Simulation summary

[HSE06 hybrid DFT] BiLiO3 [C2/m, no. 12]: computed band gap = 2.7 eV [experiment: BiLiO3 (Pccn): optical gap = 1.7 eV (diffuse reflectance)]
[r2SCAN meta-GGA] TiNbO7P [Pc, no. 7]: bulk modulus = 132 GPa
[HSE06 hybrid DFT] Al4Zn7Ag4GeTe16 [P-4, no. 81]: magnetic moment = 0.0 μB/atom
[r²SCAN+rVV10] IrLa2Si3 [C2221, no. 20], neutral La vacancy defect, La-rich chemical potentials: formation energy = 4.9 eV
[r2SCAN meta-GGA] beta-TeO3: volume = 12 Å³/atom [experiment: volume = 11.35 Å³/atom (diffraction)]
[the study of doping limits (r²SCAN+rVV10, against HSE06's band edges)] CuK2As [Cmcm, no. 63]: p-type doping limit above the valence-band top = -0.88 eV, n-type doping limit below the conduction-band bottom = 0.15 eV
[r2SCAN meta-GGA] Fe8Ga [I4/mmm], (110) surface (remark: on the Fe side of (110), next to Fe): barrier to splitting adsorbed N2 in r2SCAN = 1.40 eV, barrier to splitting gaseous N2 in r2SCAN = 0.30 eV, energy of N2's fragments side by side in r2SCAN = -2.26 eV, transition-state energy for splitting N2 in r2SCAN = 0.30 eV
[HSE06 hybrid DFT] RbSr2Co5Ge5 [P4/nmm]: computed band gap = 0.0 eV
[r2SCAN meta-GGA] Hf2CsO3N [Imm2, no. 44]: volume = 16 Å³/atom
[r²SCAN+rVV10] K3SbO4 [P2/c, no. 13], (010) facet: surface energy = 0.5 J/m2
[r²SCAN+rVV10] TaCrSrBaO6 [F-43m, no. 216]: mean surface energy of the equilibrium shape = 1.69 J/m², flatness of the equilibrium shape = 1, elongation of the equilibrium shape = 1, sphericity of the equilibrium shape = 0.96, formation energy of a 5 nm particle = -3.039 eV per atom
[r2SCAN meta-GGA] BiBTeO5 [P-1, no. 2]: shear modulus = 23 GPa, Young's modulus = 58 GPa